DFT results

Task: estimate the r²SCAN+U result for Ca2MnOsO6 (P21/c).
Answer: calculated band-gap energy 0.3 eV

Q: What does r²SCAN+U give for monoclinic Mn3SiO8 (C2/c)?
A: The calculated band-gap energy is 1.6 eV.

Task: estimate the HSE06 hybrid DFT result for LaAlTcO5 (C2/c).
Answer: calculated band-gap energy 3.0 eV

Task: estimate the HSE06 hybrid DFT result for hexagonal RbKS2 (P-62m).
Answer: calculated band-gap energy 2.7 eV

Task: estimate the DFT (PBEsol) result for orthorhombic Mn3Ga3C (Pbcm).
Answer: calculated band-gap energy 0.0 eV

Task: estimate the G0W0 with spin-orbit coupling result for monoclinic Bi2Se3 (C2/m).
Answer: calculated band-gap energy 0.7 eV
Experimentally, Bi2Se3 (tetradymite, R-3m) has a band gap of 0.27 eV (298 K).

Task: estimate the HSE06 hybrid DFT result for monoclinic Ca3MoO5 (Cc).
Answer: calculated band-gap energy 1.8 eV

Task: estimate the HSE06+D3 result for monoclinic IrV2O7 (C2/c).
Answer: calculated band-gap energy 0.5 eV

Task: estimate the HSE06 hybrid DFT result for La2TiVO6 (C2/m).
Answer: calculated band-gap energy 1.8 eV

Task: estimate the r²SCAN+rVV10 result for FePdSnGeS4 (P1).
Answer: calculated band-gap energy 0.0 eV

Q: What does HSE06 hybrid DFT give for tetragonal Zn2SiO4 (P4122)?
A: The calculated band-gap energy is 4.5 eV.
Experimentally, Zn2SiO4 (willemite, R-3) has a band gap of 5.4 eV.

Q: What does HSE06 hybrid DFT give for monoclinic LiCuIn2Te4 (Pc)?
A: The calculated band-gap energy is 1.6 eV.

Task: estimate the r²SCAN+rVV10 result for Ba2AuSb (Fm-3m).
Answer: calculated band-gap energy 0.9 eV

Task: estimate the HSEsol result for LiBaAs (P-6m2).
Answer: calculated band-gap energy 1.1 eV

Task: estimate the r2SCAN meta-GGA result for rhombohedral NaSbF6 (R-3).
Answer: calculated band-gap energy 6.3 eV

Q: What does r2SCAN meta-GGA give for orthorhombic YV5Co3 (Pmm2)?
A: The calculated band-gap energy is 0.0 eV.

Q: What does r²SCAN+U give for Mn5Ga2O8 (I-42m)?
A: The calculated band-gap energy is 1.0 eV.

Q: What does HSE06 hybrid DFT give for monoclinic CaV2O6 (C2/m)?
A: The calculated band-gap energy is 4.0 eV.

Task: estimate the r²SCAN+rVV10 result for monoclinic Mg2HfAs (P2/m).
Answer: calculated band-gap energy 0.0 eV

Q: What does r2SCAN meta-GGA give for hexagonal ThGaAl (P-6m2)?
A: The calculated band-gap energy is 0.0 eV.

Q: What does HSE06 hybrid DFT give for monoclinic Li2AgSiO4 (C2/c)?
A: The calculated band-gap energy is 2.0 eV.

Q: What does HSE06 hybrid DFT give for W9Se13S17 (P1)?
A: The calculated band-gap energy is 2.1 eV.

Task: estimate the HSE06+D3 result for triclinic CoSnF7 (P-1).
Answer: calculated band-gap energy 3.9 eV

Task: estimate the HSE06 hybrid DFT result for orthorhombic Al2O3 (Cmc21).
Answer: calculated band-gap energy 6.1 eV
In the lab, Al2O3 (phase not stated) shows a band gap of 9.0 eV (bulk).

Q: What does DD-r²SCANH with spin-orbit coupling give for tetragonal BaS2 (I4/mcm)?
A: The calculated band-gap energy is 2.9 eV.
Experimentally, BaS2 (C2/c) has a band gap of 2.72 eV (nanostructure, diffuse reflectance).

Q: What does DFT (PBEsol) give for orthorhombic BaLaTiNbO6 (Fdd2)?
A: The calculated band-gap energy is 0.0 eV.

Task: estimate the HSE06 hybrid DFT result for B2O3 (P21/m).
Answer: calculated band-gap energy 9.4 eV
Experimentally, B2O3 (α, hexagonal, P3121) has a band gap of 9.0 eV.

Q: What does r2SCAN meta-GGA give for tetragonal TiIrO4 (I-4m2)?
A: The calculated band-gap energy is 0.0 eV.

Task: estimate the r²SCAN+rVV10 result for hexagonal CuCdSi3As5 (P63/mmc).
Answer: calculated band-gap energy 0.0 eV

Q: What does HSE06 hybrid DFT give for monoclinic NaAgCuAuS2 (P2/c)?
A: The calculated band-gap energy is 1.3 eV.

Task: estimate the r²SCAN+U result for orthorhombic BeAlVO4 (Pnma).
Answer: calculated band-gap energy 1.2 eV

Q: What does r²SCAN+rVV10 give for orthorhombic Nb4S5 (Cmc21)?
A: The calculated band-gap energy is 0.0 eV.